Simulation summary

hexagonal Co₂Mn₃O₈ [P6₃mc, no. 186]; DFT (PBEsol) (remark: not the ground state); compression modulus: 204 GPa
cubic Mg₄P₆SSb₁₂ [I4̄3m, no. 217]; r2SCAN meta-GGA (remark: without LO-TO splitting); ω_max(Γ): 348 cm^-1
Zr2PtAl3 [P3m1]; r²SCAN+SOC; formation energy: -0.28 eV atom⁻¹
orthorhombic MgSeTe₂Zn₂ [Imm2, no. 44], +4.5% shear strain between [100] and [010]; r2SCAN meta-GGA; lowest zone-centre optic mode frequency (negative when imaginary): 57.25 cm^-1; average high-frequency dielectric constant: 6.394; zero-frequency electronic refractive index (directional average): 2.529
RbBa2AgBr6 [R3]; r²SCAN+SOC; V/N: 39.9 Å³/atom
B2 RuTi, -3% uniaxial strain along [111]; DFT (PBEsol); electronic density of states near the Fermi level (within about 0.2 eV): 0.253 states/eV per atom; average Fermi velocity: 7.388 10⁵ m/s; elastic strain energy: 10.36 meV per atom; σ (uniaxial, tension positive): -8.064 GPa
orthorhombic IrTi [Pnma, no. 62]; DFT (PBEsol); Debye temperature from elastic constants: 298.3 K
hexagonal AsBaLi [P6̄m2, no. 187]; rev-vdW-DF2; formation energy: -0.98 eV atom⁻¹
rhombohedral B₂CdO₆Pb [R3̄, no. 148], +2.4% biaxial strain in the (10-10) plane, other dimensions held; r2SCAN meta-GGA (remark: without LO-TO splitting); ω_max(Γ): 1193 cm^-1
rhombohedral Nb₂O₆TaW [R3, no. 146]; DFT (PBEsol); electronic density of states near the Fermi level (within about 0.4 eV): 0.579 states/eV per atom; maximum phonon frequency at Γ (simulation cell): 604.8 cm^-1
rhombohedral B₂BaGeO₆ [R3̄, no. 148], -0.75% uniaxial strain along [0001]; r2SCAN meta-GGA; V/N: 11.7 Å³/atom
WMoIrRh [Pmmm]; rev-vdW-DF2; electronic density of states near the Fermi level (within about 0.2 eV): 0.498 states/eV per atom; average Fermi velocity: 7.054 10⁵ m/s
cubic AsCs₂F₆Rb [Fm3̄m, no. 225]; HSE12s+SOC (remark: without LO-TO splitting); ω_max(Γ): 491 cm^-1
tetragonal GeRb₂S₄Zn [I4̄2m, no. 121]; TM; hole effective mass (harmonic mean over directions): 0.818 m_e
magnesite (MgCO3) [R-3c], +1.5% biaxial strain in the (0001) plane; DFT (PBEsol); lowest zone-centre optic mode frequency (negative when imaginary): 211.0 cm^-1; mean κ_lat (T = 300 K): 14.27 W/m-K; κ_L (⊥ c, 300 K): 14.62 W/m-K; lattice thermal conductivity parallel to c (300 K): 13.57 W/m-K; average κ_L at 300 K (isotopically pure): 14.64 W/m-K [measured: unstrained MgCO3 (R-3c): thermal conductivity 7.32 W/(m K) (polycrystal, 99% dense, 308 K, steady state); unstrained MgCO3 (magnesite, R-3c): thermal conductivity 5.83 W/(m K)]
rhombohedral BiCo₂GaO₆ [R3, no. 146]; r2SCAN meta-GGA (remark: not the ground state; without LO-TO splitting); ω_max(Γ): 600 cm^-1